Calculated properties

We ran DFT-r2SCAN on HfSnO4 (space group P21212) and found that its shear modulus G is 82 GPa and its elastic modulus is 214 GPa.
We ran r²SCAN+U on Co3Mn5O16 (space group Cm) and found that its shear modulus G is 92 GPa and its elastic modulus is 230 GPa.
We ran r²SCAN+rVV10 on Tl2InAlTe4 (space group P4/nbm, tetragonal) and found that its shear modulus G is 16 GPa and its elastic modulus is 40 GPa.
When BeSc4SiS3 (space group P3m1, trigonal) is calculated with DFT-r2SCAN, the shear modulus G is 70 GPa and the elastic modulus is 171 GPa.
When CoAl2BO6 (space group Pnma, orthorhombic) is calculated with r²SCAN+U, the shear modulus G is 126 GPa and the elastic modulus is 318 GPa.
When ZnBe3Se4 (space group P63mc) is calculated with DFT-r2SCAN, the shear modulus G is 47 GPa and the elastic modulus is 116 GPa.
When Sc2WC3 (space group C2/m, monoclinic) is calculated with DFT-r2SCAN, the shear modulus G is 166 GPa and the elastic modulus is 394 GPa.
When BiSb3Te6 (space group C2/m, monoclinic) is calculated with r²SCAN+rVV10, the shear modulus G is 19 GPa and the elastic modulus is 47 GPa. Experiment gives BiSb3Te6 (alloy, R-3m) a shear modulus of 20 GPa (ultrasonic pulse-echo). Experiment gives Bi0.5Sb1.5Te3 (alloy, R-3m) a Young's modulus of 40.1 GPa (polycrystal, mechanically alloyed, spark plasma sintered, nanoindentation).